DFT results

Within DFT-PBE, hexagonal tungsten mononitride (WN) in P6_3/mmc, #194 (ε_biax = +1.5% in the (0001) plane) is found to have a volume of 10.5 Å³/atom. Measurements on unstrained WN (P-6m2) find a volume of 10.23 Å³/atom (diffraction).

orthorhombic Cs2MnS2 in Ibam, #72 (uniaxial [001] strain of +1%) was studied in PET-OMat-S+D3(BJ) (machine-learned potential), where its volume equals 32.5 Å³/atom. Measurements on unstrained Cs2MnS2 (Ibam) find a volume of 33.54 Å³/atom (diffraction).

Within PET-OMAD-S (machine-learned potential), CdMgS2 in R3m is found to have a volume of 23.6 Å³/atom.

Within PET-OMAD-S (machine-learned potential), TiAl in Pnma is found to have a volume of 15.9 Å³/atom.